Computed values

[r2SCAN] Cd2CoO4 [Fddd, No. 70]: maximum atomic magnetic moment μ_max = 2.93 μB, magnetization = 0.00 T, magnetic energy difference ΔE = E_other − E_FM (lowest-energy other order) = -61 meV per magnetic atom
[r2SCAN] Be3Cs2F12Mg2 [P2_13, No. 198]: volume per atom = 13.4 Å^3/atom
[LAK] Ba4P4Si [P4_2/nmc, No. 137]: magnetization M = 0.00 Bohr magnetons per atom
[r²SCAN+U] AlF3Mn2O2 [Pc, No. 7] (remark: the magnetic order is undecided): magnetization M = 0.31 Bohr magnetons per atom
[PBEsol] AlCo5Si2 [Immm, No. 71]: magnetization M = 0.44 Bohr magnetons per atom
[r2SCAN] Mn2NiAs2 [P-4m2]: volume per atom = 15.8 Å^3/atom
[r2SCAN] brownmillerite Al2Ca2O5 (010): E_surf = 1.62 J/m2
[r2SCAN] Pd4Sb4Sc3Ti [P-43m, No. 215]: modulus of rigidity = 45 GPa, Young's modulus E = 119 GPa
[r2SCAN] FePtBe2 [I4/mmm]: maximum atomic magnetic moment μ_max = 2.68 μB, magnetization = 0.00 T, unsigned degree of spin polarisation at E_F = 0.00 %, magnetic energy difference ΔE = E_other − E_FM (lowest-energy other order) = -28 meV per magnetic atom
[r2SCAN] AlCsF6Mg (101) [Imma, No. 74]: E_surf = 0.63 J/m2
[r²SCAN+rVV10] V3PdSb3 [P3]: volume per atom = 19.4 Å^3/atom
[r2SCAN] Ta2Co3Si [Cmcm] (remark: the magnetic order is undecided): magnetization M = 0.00 Bohr magnetons per atom
[r2SCAN] Al2O3 [P2/m, No. 10]: compression modulus = 102 GPa; vs measured: Al2O3 (phase not stated): bulk modulus = 255.07 GPa (298 K, adiabatic)
[r2SCAN] Ni3Ge2 [R-3m], (10-11) surface, no spin: E_surf = 1.50 J/m2
[r2SCAN] AsFeNiSb [Pmn2_1, No. 31]: mass density = 8.12 g/cm³, energy relative to competing phases = 82 meV atom⁻¹, cohesive energy = 3.79 eV per atom, Fermi-level density of states = 0.32 per eV per atom
[r²SCAN+DMFT at 600 K with a fixed double counting] Mn3AlC2 [P63/mmc], double counting: fixed, bands: r2scan, kelvin: 600: DMFT magnetic-ion character of the band-edge states (lesser of the two edge values, 0 if there is no gap or a broad band defines it) = 0.00 %
[r2SCAN] Al2CrLi5Nb2O10 [R-3m, No. 166]: E(lowest collinear) − E(spin spiral) = 1.2 meV per magnetic atom, magnitude of the spin-spiral wave vector q = 419 ° per nm, spin-spiral wavelength λ = 9 angstrom, departure from collinearity between the closest mutually rotated neighbouring moments in the spiral = 60 deg
[r²SCAN+rVV10] F2MoO4Ti [P1, No. 1]: mass density = 4.03 g/cm³, energy relative to competing phases = 25 meV atom⁻¹, cohesive energy = 5.83 eV per atom
[r2SCAN] half-Heusler NiSnTi: modulus of rigidity = 77 GPa, Young's modulus E = 194 GPa; vs measured: shear modulus = 67.5 GPa (half-Heusler, isotropic polycrystal, printed as c44, RUS), Young's modulus = 171.6 GPa
[r²SCAN+rVV10] Zn2In2Se5 [C2]: volume per atom = 25.9 Å^3/atom
[r2SCAN] Cu2FO2Rh [P6_3/mmc, No. 194]: magnetization M = 0.01 Bohr magnetons per atom
[r2SCAN] CaCd5O8Pb2 [I4/mmm, No. 139]: ΔE_f = -1.37 eV per atom
[r2SCAN] CeIr2 [Fd-3m, No. 227]: volume per atom = 18.2 Å^3/atom
[HSE06] GeN4Zr2 [Pnma, No. 62]: magnetization M = 0.00 Bohr magnetons per atom